1. AlB3N4 in #44, P = 2 GPa: SevenNet-0+D3(BJ) (machine-learned potential) volume 9.2 Å³ per atom
2. Nb-Mo-Ru-Co compound NbMoRuCo in #47: TPSS density of states within about 0.2 eV of the Fermi level 1.041 states/eV per atom, mean Fermi velocity 4.580 10⁵ m/s
3. NbSSe in #187, ε_biax = -0.75% in the (0001) plane: PBE+D3(BJ) calculated band gap 0.00 eV
4. GaAlNSb in #160: LDA volume 17.7 Å³ per atom
5. face-centered cubic gold: LDA density of states within about 0.2 eV of the Fermi level 0.272 states/eV per atom, mean Fermi velocity 13.87 10⁵ m/s, shear modulus (Hill average) 24.33 GPa, Young's modulus (Hill average) 70.03 GPa, elastic constant C11 201.9 GPa, elastic constant C12 187.8 GPa; vs observed: shear modulus = 27 GPa (polycrystal, pure, annealed), Young's modulus = 79 GPa (annealed), C11 = 196 GPa (single crystal), C12 = 164.5 GPa (single crystal)
6. SnGeSi2O8 in C2, +1% uniaxial strain along [100]: SevenNet-l3i5 (machine-learned potential) volume 16.4 Å³ per atom
7. Li2BiSbS4 in #51: PBE volume 21.1 Å³ per atom
8. TaWMoAs3 in Amm2, on the lattice of TaWMoP3: PBEsol calculated band gap 0.00 eV
9. TaTiN2 in P4/mmm, +2.4% biaxial strain in the (001) plane: revPBE (remark: doubtful) energy relative to the unstrained cell 23.86 meV/atom
10. B20 manganese monosilicide in #198, under uniaxial strain of +3% in the [110] direction: PBEsol magnetic moment 0.49 μB per atom; vs observed: unstrained MnSi (P213): saturation moment per atom = 0.2 μB (magnetization measurement)
11. Ga2AsSb in P3m1, +1% biaxial strain in the (0001) plane: PBE strain normal to the (0001) plane -0.349 %
12. Ni-Pt-Pd-Au compound NiPt3Pd2Au2 in #42, ε_biax = +1.5% in the (010) plane: EAM (force field) volume 15.1 Å³ per atom
13. Li2O in Pn-3m: HSE06 calculated smallest direct gap 4.730 eV
14. niobium tungsten telluride NbWTe4, 2D sheet, biaxial in-plane strain ε = +1.5%: PET-OMAD-S (machine-learned potential) lowest optical phonon at the zone centre (negative if imaginary) 68.13 cm⁻¹
15. TiWAl6 in P4/mmm: PBEsol lowest optical phonon at the zone centre (negative if imaginary) 132.4 cm⁻¹
16. hexagonal diamond Si in P63/mmc, +2.4% uniaxial strain along [0001]: modified Tersoff (force field) volume 20.4 Å³ per atom; vs observed: unstrained Si (Fd-3m): volume = 20.02 Å³/atom (diffraction)